Simulation summary

According to HSE06@PBE, matlockite-type BaFCl (P4/nmm) has a calculated min. direct gap of 6.822 eV. According to DFT (PBEsol), CsBrF₆ (R-3, no. 148) has a calculated min. direct gap of 4.023 eV. As measured, unstrained SiC (3C, F-43m) has a smallest direct gap of 6.0 eV (298 K). At the GFN1-xTB (tight binding) level, zinc-blende SiC (+1.2% axial strain in the [110] direction) shows a calculated min. direct gap of 3.761 eV. At the GW (G0W0 from LDA) level, RbN3 (P4/mmm) (at 12 GPa) shows a calculated min. direct gap of 6.621 eV. At the hybrid DFT (HSE06) level, half-Heusler SnNiHf (F-43m, no. 216) (under biaxial strain of +3.6% in the (001) plane) shows a calculated min. direct gap of 1.244 eV. At the DFT (PBE) level, Mg₃NF₃ (Pm-3m, no. 221) ((111) plane strained biaxially by +2.4%, remaining dimensions unchanged) shows a calculated min. direct gap of 3.103 eV. According to HSEsol, antifluorite Li₂Se (Fm-3m, no. 225) (at 8 GPa) has a calculated min. direct gap of 5.125 eV. When CaSe (Fm-3m) at ambient pressure is measured, the smallest direct gap is 4.9 eV. According to GW (G0W0 from PBE), rock-salt CaSe (at 4 GPa) has a calculated min. direct gap of 4.454 eV. At the HSE06@PBE level, ZnCdS₂ (P-4m2, no. 115) (at 2 GPa) shows a calculated min. direct gap of 2.609 eV. According to HSE06@PBE, Al₂GaPAs₂ (P3m1, no. 156) has a calculated min. direct gap of 2.200 eV. According to DFT (LDA), B₂PSb (R3m, no. 160) has a calculated min. direct gap of 1.580 eV. According to PBE+D3, MgCdTe₂ (R3m, no. 160) has a calculated min. direct gap of 1.369 eV.